Calculated properties

EuCl2 [Pnma] was studied in r2SCAN+U, where its Curie transition temperature equals 5.0 K, its MFA critical temperature T_c equals 6.3 K, its Weiss temperature equals 6.3 K, its bandwidth of the spin-wave dispersion equals 0.66 meV, its quadratic spin-wave dispersion coefficient equals 1.8 meV Å² and its exchange stiffness constant equals 0.07 pJ/m. Experiment gives it a Curie temperature of 1.64 K and a Curie-Weiss temperature of -1 K.

Within r2SCAN+U+rVV10 shifted to the HSE06 gap, Bi2FeF8 [C2/m] is found to have a long-wavelength refractive index of 1.87, a high-frequency dielectric constant of 3.49, a real refractive index (589 nm) of 1.90, a Δn(λ → ∞) of 0.014, a birefringence Δn at 589 nm of 0.013 and an Abbe number (ν_d) of 38.

Within r2SCAN+rVV10, C22H16CoN14S2 [P-1] is found to have a saturation magnetisation μ_0M_s of 0.061 T.

LaMgCuP2 [P3m1] was studied in r2SCAN + spin-orbit coupling, where its r2SCAN band gap with spin-orbit coupling equals 0.71 eV.

Within r2SCAN+U, Ni2MnV3(PO4)6 [P1] is found to have a mean atoms-in-molecules (AIM) charge on Ni of 1.46 e, a mean atoms-in-molecules (AIM) charge on Mn of 1.99 e, a mean atoms-in-molecules (AIM) charge on V of 2.24 e, a mean atoms-in-molecules (AIM) charge on P of 3.90 e and a mean atoms-in-molecules (AIM) charge on O of -1.46 e.

Within DFT-r2SCAN, KYbP2O7 [P2_1/c] is found to have an electric field gradient (EFG) V_zz at potassium nuclei of -1.36 ×10²¹ V/m², an asymmetry parameter of the electric field gradient at K of 0.75, a K NQCC (absolute value) of 1.98 MHz and a highest K NQR frequency of 1.08 MHz.

Within DFT-r2SCAN, ZrVB4 [Pbam] is found to have a formation energy from the elements of -0.8 eV atom⁻¹.

Within r2SCAN+U, Ni2V3W(PO4)6 [P1] is found to have a saturation magnetisation μ_0M_s of 0.027 T.

Within DFT-r2SCAN, D03 Ni3Sb is found to have an unscreened intraband plasma energy of 6.48 eV, a lowest plasmon energy ħω_pl of 20.04 eV, a Q_LSP (−ε′/ε″) at 633 nm of 0.25, a solar energy absorption of an opaque layer of 41 %, a VLT (10 nm film) of 46 % and an average interband ε₂ between 800 and 2500 nm of 12.

V11Pt [Immm] was studied in DFT-r2SCAN, where its resistivity–mean free path product along the worst axis equals 9.07 ×10⁻¹⁶ Ω m².

CuNb2Te4 [P3m1] was studied in r2SCAN+rVV10, where its calculated band gap including spin-orbit coupling equals 0.00 eV.

Within DFT-r2SCAN, Ca6Mg5Al [Immm] is found to have an unscreened intraband plasma energy of 4.44 eV, a lowest of the three principal unscreened plasma energies of 4.24 eV, a lowest plasmon energy ħω_pl of 10.10 eV, a Q_LSP (−ε′/ε″) at 633 nm of 0.52, a solar energy absorption of an opaque layer of 32 % and a VLT (10 nm film) of 37 %.

Within DFT-r2SCAN, Zr2Pt2Zn3 [C2/m] is found to have a shear modulus of elasticity of 61.1 GPa, an elastic modulus of 161 GPa, a Poisson's coefficient ν of 0.32, a mass per unit volume of 10.8 g/cm³, a bulk modulus under hydrostatic loading of 147 GPa and a universal anisotropy factor A_U of 0.27.

Within DFT-r2SCAN, Ta6RhPt5 [Immm] is found to have a mean atoms-in-molecules (AIM) charge on Ta of 1.16 e, a mean atoms-in-molecules (AIM) charge on Rh of -0.82 e and a mean atoms-in-molecules (AIM) charge on Pt of -1.22 e.

Pb3Po2Br2 [C2/m] was studied in r2SCAN+rVV10, where its average volume per atom equals 37 Å³ per atom.

Within r2SCAN+rVV10, Fe2TaS3 [P2_1/m] is found to have a mean atoms-in-molecules (AIM) charge on Fe of 0.57 e, a mean atoms-in-molecules (AIM) charge on Ta of 1.67 e and a mean atoms-in-molecules (AIM) charge on S of -0.93 e.